DFT results

formula; symmetry; case; functional; result; expt.
iridium disulfide (IrS2); No. 62; at the r²SCAN equilibrium geometry; HSE06; theoretical band gap 1.13 eV; optical gap 0.9 eV (300 K, direct)
antifluorite magnesium germanide; No. 225; -; PBEsol; bulk modulus K 53 GPa; bulk modulus 54.6 GPa (Voigt average from measured stiffnesses)
Rb2Cu2TiS4; No. 132; -; r2SCAN; cohesive energy per atom 4.11 eV per atom; -
tungsten hexachloride (WCl6); No. 148; -; PET-MAD (a learned potential that was trained on r²SCAN), at its own relaxed structure and not DFT's; ΔE_f -1.05 eV per atom; formation enthalpy -602.5 kJ/mol (298 K)
rock-salt cadmium oxide; -; -; PBE0; unit cell dimension a 4.704 Å; a = 4.7 Å
CdI2-type manganese iodide; -; -; optB88-vdW; ΔE_f -0.46 eV per atom; formation enthalpy -59.3 kcal/mol, or -0.857 eV/atom (298 K)
half-Heusler LaPdBi; -; -; r²SCAN+D3; ΔE_f -1.10 eV per atom; -
cadmium metasilicate (CdSiO3); No. 14; -; PBE0; ΔE_f -2.24 eV per atom; formation enthalpy -1189 kJ/mol (monoclinic, 298 K)
monticellite (CaMgSiO4); Pnma; -; PBE; bulk modulus K 99 GPa; bulk modulus 113.4 GPa (monticellite, 298 K)
rock-salt lithium bromide; No. 225; -; B3LYP; zone-center TO phonon frequency 91.5 cm⁻¹; zone-centre TO phonon 170.9 cm⁻¹ (300 K)
MnP-type cobalt monophosphide; -; -; rVV10; average volume per atom 11.8 A^3/atom; volume 11.66 Å³/atom (diffraction)
trimanganese tetraoxide (Mn3O4); No. 141; -; LAK; Mn spin moment 4.00 μB; ordered moment 3.64 μB (hausmannite, for Mn, 4.7 K, octahedral B site)
NaCl-type rubidium bromide; -; -; HSE06; theoretical E_g (direct) 5.38 eV; band gap 7.4 eV (rocksalt)
rhombohedral bismuth telluride; -; -; OFR2; "isotropic shear modulus 15.1 GPa; isotropic Young's modulus 36.9 GPa; Poisson coefficient ν in the isotropic approximation 0.224; elastic constant C11 63.8 GPa; elastic constant C12 16.8 GPa; elastic constant C13 12.7 GPa"; shear modulus 18 GPa (polycrystal, 300 K, resonant ultrasound), Young's modulus 32 GPa, C11 68.47 GPa (single crystal, 300 K, sound velocity), C12 21.8 GPa (280 K, ultrasound), C13 27 GPa (280 K, ultrasound)
spinel germanium nitride; -; -; rVV10; bulk modulus K 196 GPa; bulk modulus 322 GPa (laser ultrasonics)
zinc-blende boron antimonide; -; -; LAK; ΔE_f 0.34 eV per atom; -